DFT results

Within rev-vdW-DF2, BaSe$_3$ (barium triselenide) (Cmcm) (remark: without LO-TO splitting) is found to have a top optical phonon of 252 cm-1. Within GGA-PBEsol, ordered Sn$_{0.0625}$Ge$_{0.75}$Si$_{0.1875}$ (P3m1) (+3% biaxial strain in (0001), no Poisson relaxation) (remark: without LO-TO splitting) is found to have a top optical phonon of 370 cm-1. Within PET-OMat-S (machine-learned potential), ordered HfTa$_{0.5}$Nb$_{0.5}$C$_2$ (P2/m) (remark: without LO-TO splitting) is found to have a top optical phonon of 691 cm-1. WSi$_3$C$_4$ (Amm2) (under biaxial strain of -4.5% in the (001) plane) was studied in MACE-MPA-0 (machine-learned potential) (remark: without LO-TO splitting), where its top optical phonon equals 767 cm-1. Within HSE06 hybrid DFT, CuSi (Immm) (external pressure of 2.5 GPa) (remark: without LO-TO splitting) is found to have a top optical phonon of 443 cm-1. Within PET-OMat-S (machine-learned potential), MoRhAg (Imm2) (remark: without LO-TO splitting) is found to have a top optical phonon of 213 cm-1. Within SevenNet-l3i5 (machine-learned potential), Cd$_2$OS (P3m1) (external pressure of 1 GPa) (remark: without LO-TO splitting) is found to have a top optical phonon of 380 cm-1. Within DFT-LDA, 3R-cuprous aluminate (under biaxial strain of +1% in the (10$\bar{1}$0) plane) (remark: without LO-TO splitting) is found to have a top optical phonon of 755 cm-1. Experimentally, unstrained CuAlO2 (delafossite 3R, R-3m) has a highest zone-centre phonon of 773 cm⁻¹ (powder, 300 K, Raman spectroscopy). Within SevenNet-l3i5 (machine-learned potential), Pt2Cu3 (R-3m) (-2.4% biaxial strain in the (0001) plane) (remark: without LO-TO splitting) is found to have a top optical phonon of 247 cm-1. Within PET-OMat-S (machine-learned potential), Y$_2$Sc$_2$GaN$_5$ (Immm) (remark: without LO-TO splitting) is found to have a top optical phonon of 626 cm-1. ScAlB2N4 (Pm) was studied in GGA-PBEsol (remark: without LO-TO splitting), where its top optical phonon equals 1062 cm-1. rock-salt titanium monocarbide was studied in optB88-vdW (remark: without LO-TO splitting), where its top optical phonon equals 507 cm-1. Within r2SCAN meta-GGA, K$_2$YBiS$_4$ (P2/m) (+2.25% uniaxial deformation along [100]) (remark: without LO-TO splitting) is found to have a top optical phonon of 265 cm-1. Within r2SCAN meta-GGA, Pd4PtAg4 (I4/mmm) (remark: without LO-TO splitting) is found to have a top optical phonon of 176 cm-1. Na4HCl2Br (P2/m) was studied in PET-OMAD-S+D3(BJ) (machine-learned potential) (remark: without LO-TO splitting), where its top optical phonon equals 568 cm-1. PS (C2/c) was studied in rVV10 (remark: without LO-TO splitting), where its top optical phonon equals 436 cm-1. Within HISS, RhSn (P6$_3$/mmc) (remark: without LO-TO splitting) is found to have a top optical phonon of 222 cm-1. rutile TiO2 (P42/mnm) was studied in DFT-LDA (remark: without LO-TO splitting), where its top optical phonon equals 825 cm-1. In experiments on it, the highest zone-centre phonon is 828 cm⁻¹ (300 K, polarised Raman). ordered MgGe$_{0.5}$Si$_{0.5}$P$_2$ (I$\bar{4}$) was studied in GGA-PBEsol (remark: without LO-TO splitting), where its top optical phonon equals 469 cm-1. Within SevenNet-0 (machine-learned potential), TiInSeS (R3m) (remark: without LO-TO splitting) is found to have a top optical phonon of 301 cm-1. GaAl4P5 (I-4m2) was studied in GFN1-xTB (tight binding) (remark: without LO-TO splitting), where its top optical phonon equals 419 cm-1. Within r2SCAN meta-GGA, ordered Mg$_{0.5}$Cd$_{0.5}$S (I$\bar{4}$2d) (remark: without LO-TO splitting) is found to have a top optical phonon of 350 cm-1. Within PET-OMAD-S (machine-learned potential), CdCN$_2$ (cadmium cyanamide) (R$\bar{3}$m) (remark: without LO-TO splitting) is found to have a top optical phonon of 2030 cm-1. Within PET-OMAD-S (machine-learned potential), Ti$_2$Hf$_3$WC$_3$ (P3m1) (remark: without LO-TO splitting) is found to have a top optical phonon of 630 cm-1.